Simulation summary

With PBE+D3, we obtain for hexagonal graphite (carbon) a cell volume per atom of 8.9 Å³ per atom. In experiments on it, the volume is 8.82 Å³/atom (diffraction).
Calculations on perovskite barium stannate with AM05 yield a cell volume per atom of 14.1 Å³ per atom. Measurements on it find a volume of 13.87 Å³/atom (diffraction).
Calculations on MAX-phase Ti2GaN with PBE yield a cell volume per atom of 13.1 Å³ per atom.
With AM05, we obtain for CuFeS2 (I-42d) a cell volume per atom of 17.0 Å³ per atom. When CuFeS2 (I-42d) is measured, the volume is 18.22 Å³/atom (diffraction).
Calculations on hcp holmium with HSEsol yield a cell volume per atom of 31.0 Å³ per atom. Measurements on it find a volume of 31.12 Å³/atom (diffraction).
Calculations on Sr2CuO2Cl2 (I4/mmm) with PBE+D3 yield a cell volume per atom of 17.5 Å³ per atom. In the lab, it shows a volume of 17.63 Å³/atom (diffraction).
With r²SCAN, we obtain for Ni3 Ta1 (P21/m, no. 11) a cell volume per atom of 12.1 Å³ per atom. In the lab, Ni3 Ta1 (Pmmn) shows a volume of 12.22 Å³/atom (diffraction).
With HSEsol, we obtain for GaV4S8 (F-43m) a cell volume per atom of 17.6 Å³ per atom. Experimentally, it has a volume of 17.34 Å³/atom (diffraction).
With rev-vdW-DF2, we obtain for Pb2NbO2(SeO3)2Cl (P21) a cell volume per atom of 16.6 Å³ per atom. When it is measured, the volume is 16.40 Å³/atom (293 K, diffraction).
With MS2, we obtain for B15 Na1 (Imma, no. 74) a cell volume per atom of 7.8 Å³ per atom. Measurements on B15 Na1 (Imma) find a volume of 7.92 Å³/atom (diffraction).
Calculations on Cr5B3 (I4/mcm) with B3LYP yield a cell volume per atom of 9.5 Å³ per atom. In the lab, it shows a volume of 9.91 Å³/atom (diffraction).
With RPBE, we obtain for Mg3Al2Si3O12 garnet a cell volume per atom of 9.9 Å³ per atom. In experiments on it, the volume is 9.40 Å³/atom (diffraction).
With r²SCAN0, we obtain for SrSn2Se4 (Fdd2) (remark: it relaxed far from the starting structure) a cell volume per atom of 31.2 Å³ per atom. As measured, it has a volume of 28.99 Å³/atom (293 K, diffraction).
Calculations on gamma-InSe (R3m) with r²SCAN+D3 yield a cell volume per atom of 29.6 Å³ per atom.
With vdW-DF-cx, we obtain for Au1 Si3 Sr1 (I4mm, no. 107) a cell volume per atom of 19.2 Å³ per atom.
Calculations on TlBiTe2 (thallium bismuth telluride) (R-3m, no. 166) with B3LYP yield a cell volume per atom of 38.4 Å³ per atom.
Calculations on Pt2Al3 (P-3m1) with MS2 yield a cell volume per atom of 15.8 Å³ per atom.
Calculations on RbFeMo2O8 (rubidium iron molybdate) (P-3m1, no. 164) with LAK yield a cell volume per atom of 17.4 Å³ per atom.
With PET-OMat (a learned potential that was trained on PBE), at its own relaxed structure and not DFT's, we obtain for Ho1 Ir1 (Pm-3m, no. 221) a cell volume per atom of 19.8 Å³ per atom. Measurements on it find a volume of 19.36 Å³/atom (diffraction).
Calculations on tetragonal potassium superoxide with SCAN yield a cell volume per atom of 16.2 Å³ per atom. Experiment gives it a volume of 18.16 Å³/atom (diffraction).
With r²SCAN0, we obtain for CuCrO2 (R-3m) a cell volume per atom of 10.8 Å³ per atom. Measurements on it find a volume of 10.91 Å³/atom (diffraction).
With r²SCAN, we obtain for antifluorite lithium selenide a cell volume per atom of 17.9 Å³ per atom. When it is measured, the volume is 18.05 Å³/atom (diffraction).
Calculations on TbMnO3 (Pnma) with HSE06 yield a cell volume per atom of 11.4 Å³ per atom. Experiment gives TbMnO3 (Pnma) a volume of 11.43 Å³/atom (diffraction).
With HSEsol, we obtain for Mo2S3 (molybdenum sesquisulfide) (P21/m, no. 11) a cell volume per atom of 15.8 Å³ per atom. In the lab, it shows a volume of 16.48 Å³/atom (diffraction).
Calculations on AuCu3-type uranium trialuminide with r²SCANh yield a cell volume per atom of 19.7 Å³ per atom. As measured, UAl3 (Pm-3m) has a volume of 19.23 Å³/atom (diffraction).
Calculations on Li2SiO3 (lithium metasilicate) (Cmc21, no. 36) with r²SCAN yield a cell volume per atom of 9.8 Å³ per atom. Experiment gives it a volume of 9.83 Å³/atom (298 K, diffraction).
Calculations on B3 K1 O9 Zn4 (P2/c, no. 13) with PBE+D3 yield a cell volume per atom of 12.8 Å³ per atom. Measurements on B3 K1 O9 Zn4 (P2/c) find a volume of 12.70 Å³/atom (diffraction).
With LAK, we obtain for cubic cadmium fluoride a cell volume per atom of 13.4 Å³ per atom. As measured, CdF2 (Fm-3m) has a volume of 13.03 Å³/atom (diffraction).
Calculations on AgIO3 (silver iodate) (Pca21, no. 29) with r²SCANh yield a cell volume per atom of 15.7 Å³ per atom. Experiment gives it a volume of 15.94 Å³/atom (diffraction).
Calculations on KAg2SbS3 (P-1) with B3LYP yield a cell volume per atom of 27.6 Å³ per atom. Experimentally, it has a volume of 24.70 Å³/atom (293 K, diffraction).
Calculations on α-dysprosium(III) sulfide with optB88-vdW yield a cell volume per atom of 21.5 Å³ per atom. Measurements on it find a volume of 21.40 Å³/atom (diffraction).
With LAK, we obtain for Ti3AlC2 (P63/mmc) a cell volume per atom of 12.9 Å³ per atom.